Mo<sub>3</sub>Se<sub>7</sub>TaTe [#156]
functional: rVV10
density of electronic states g(E) within roughly 0.4 eV on either side of the Fermi level: 0.266 states/eV per atom

zirconium oxide (Zr<sub>3</sub>O) [#167], Nb<sub>Zr</sub> center, 1 out of 24
functional: rev-vdW-DF2
remark: doubtful: it includes the strain energy of another functional's geometry
substitution energy: 0.87 eV

potassium gold phosphide (K<sub>2</sub>AuP) [#63], Pb<sub>Au</sub> center, 1 out of 8
functional: DFT (LDA)
calculated energy gap between occupied and unoccupied states: 0.000 eV

MoN [P63/mmc], Zn substituting for Mo (site 1 of 2), 25% Zn
functional: DFT-PBEsol
density of electronic states g(E) within roughly 0.4 eV on either side of the Fermi level: 0.261 states/eV per atom

calcium manganese iodide (Ca<sub>2</sub>MnI<sub>6</sub>) [#162]
functional: BLYP+SOC
largest atomic spin magnetic moment: 4.315 Bohr magnetons
maximum absolute m<sub>orb</sub> over all atomic sites: 0.030 Bohr magnetons

Ba-Pt-In compound Ba<sub>2</sub>Pt<sub>2</sub>In [#15], (010) slab, slab thickness = 12.4 Å
functional: DFT-r2SCAN
average nearest-neighbour interatomic distance: 2.878 Å
separation of the film's two opposite outermost atomic planes: 11.34 Å
separation of the closest pair of atoms: 2.628 Å

K2CuO2, (110) film, about 11 Å thick (on the ordered crystal's own axes), with Hg for the outermost Cu
functional: DFT-HSE06
net spin moment: 0.10 Bohr magnetons per atom

(0001)-oriented Sm-type Li surface, slab thickness = 7.4 Å
functional: vdW-DF
workfunction: 2.77 eV
lab value: Li (Im-3m): work function = 2.93 eV (polycrystal, field emission)

barium scandium telluride (BaScTe<sub>3</sub>) [#12], (001) slab, slab thickness = 8.1 Å
functional: DFT-PBEsol
ionization potential (IP): 4.60 eV

Ba-Ga compound Ba<sub>4</sub>Ga [#87]
functional: PET-MAD-S 1.6 (machine-learned potential)
atomic volume: 50.0 Å³ per atom

AgAl [Fd-3m], Ge substituting for Al, 1 in 16
functional: DFT-PBEsol
density of electronic states g(E) within roughly 0.4 eV on either side of the Fermi level: 0.343 states/eV per atom

Mg-Sc-Cu compound Mg<sub>3</sub>Sc<sub>4</sub>Cu [#123], (110) slab, slab thickness = 4.6 Å
functional: r²SCAN+D3(BJ)
remark: doubtful: it includes the strain energy of another functional's geometry
specific surface energy: 1.30 J/m^2

Sc-Ag-Ga compound ScAgGa, (100) film, approximately 9 Å in thickness, {11-20}-oriented in the parent hexagonal frame, palladium in place of the outermost silver
functional: HSE03
calculated electronic band gap: 0.00 eV

hafnium zirconium niobium nitride (HfZr<sub>3</sub>NbN<sub>5</sub>) [#44], (010) slab, slab thickness = 9.0 Å
functional: DFT-PBEsol
workfunction: 2.43 eV

YMnCrSi2 [I-4m2]
functional: HISS
density of electronic states g(E) within roughly 0.4 eV on either side of the Fermi level: 0.224 states/eV per atom
spin polarisation of the electronic states near the Fermi level: 26.27 %
largest atomic spin magnetic moment: 4.064 Bohr magnetons

Pt-Ni-Cu compound Pt<sub>5</sub>Ni<sub>4</sub>Cu [#123]
functional: DFT-PBEsol
remark: without LO-TO splitting
maximum zone-center phonon frequency (no LO-TO splitting): 250 cm⁻¹

HfTeH2 [R3m]
functional: DFT-PBEsol
enthalpy of formation: -0.60 eV per atom

rubidium lithium palladium fluoride (RbLiPdF<sub>6</sub>) [#149], (11-20) slab, slab thickness = 10.5 Å
functional: DFT-HSE06
specific surface energy: 0.85 J/m^2

S<sub>7</sub>SeSn<sub>3</sub>Ti [#160], neutral S<sub>i</sub> center, pure-element reservoirs, 24-atom supercell
functional: DFT-PBEsol
remark: doubtful: the cell, or its vacuum, may be too small for this result
E<sub>form</sub>: 0.61 eV

Mg-Ti-Pd-In compound MgTiPdIn [#99], Co<sub>Pd</sub> center, 25% Co doping
functional: r²SCAN+rVV10
density of electronic states g(E) within roughly 0.4 eV on either side of the Fermi level: 0.601 states/eV per atom

Sc-Ir compound Sc<sub>4</sub>Ir<sub>3</sub> [#166], (0001) slab, slab thickness = 14.6 Å
functional: DFT-r2SCAN
density of electronic states g(E) within roughly 0.2 eV on either side of the Fermi level: 0.579 states/eV per atom

magnesium lead selenide (MgPb<sub>4</sub>Se<sub>5</sub>) [#12]
functional: SevenNet-l3i5 (machine-learned potential)
Voigt–Reuss–Hill shear modulus: 23.00 GPa
VRH Young's modulus: 59.38 GPa
ν<sub>VRH</sub>: 0.291
v<sub>L</sub> (polycrystal): 3.256 km s⁻¹
polycrystalline shear wave velocity: 1.769 km s⁻¹
θ<sub>D</sub> from elastic constants: 193.1 K

Sr-Pd-In compound SrPdIn [#189], (10-10) slab, slab thickness = 19.6 Å
functional: DFT-r2SCAN
average nearest-neighbour interatomic distance: 2.946 Å
separation of the film's two opposite outermost atomic planes: 18.59 Å
separation of the closest pair of atoms: 2.737 Å

lithium oxide (LiO) [#187]
functional: WC
atomic volume: 8.4 Å³ per atom
lab value: LiO (P63/mmc): volume = 8.37 Å³/atom (diffraction)

(010)-oriented ClCuI surface [#2], slab thickness = 11.7 Å
functional: PET-MAD-S 1.6 (machine-learned potential)
specific surface energy: 0.38 J/m^2

Ti-Nb-Ru-Al compound Ti<sub>2</sub>NbRu<sub>6</sub>Al<sub>3</sub> [#12], neutral Al<sub>Ti</sub> center, 24 atoms per supercell
functional: DFT-r2SCAN
average outward displacement of the defect's nearest neighbors: -0.022 Å
largest atomic shift in the host crystal: 0.031 Å

GeO<sub>2</sub> [#72]
functional: DFT-PBEsol
directionally averaged hole effective mass (harmonic mean): 3.543 m₀

BaMg6Ag2Au2 [Amm2]
functional: LDA (VWN)
remark: doubtful: it includes the strain energy of another functional's geometry
excess enthalpy over a mechanical mixture of P-6m2 BaMg<sub>6</sub>Ag<sub>4</sub> and P-6m2 BaMg<sub>6</sub>Au<sub>4</sub>: -11.70 meV/atom

hafnium niobium telluride (Hf<sub>2</sub>NbTe<sub>2</sub>) [#139], sheet, layer count 2
functional: r²SCAN+D3(BJ)
average nearest-neighbour interatomic distance: 2.938 Å
thickness t measured between outermost atomic centres: 14.96 Å
average spacing between neighboring layers: 8.998 Å

Si4C3Ge [Pmn21], B substituting for C (site 1 of 3), 1 in 12
functional: DFT (LDA)
density of electronic states g(E) within roughly 0.4 eV on either side of the Fermi level: 0.093 states/eV per atom

barium nickel fluoride (Ba<sub>2</sub>NiF<sub>6</sub>), (0001) film, roughly 9 angstroms thick, using the ordered phase's crystallographic axes, outermost barium atoms replaced by calcium
functional: DFT-r2SCAN
net spin moment: 0.22 Bohr magnetons per atom

Nb-V-Fe compound Nb<sub>2</sub>VFe [#123]
functional: DFT-HSE06
density of electronic states g(E) within roughly 0.4 eV on either side of the Fermi level: 0.515 states/eV per atom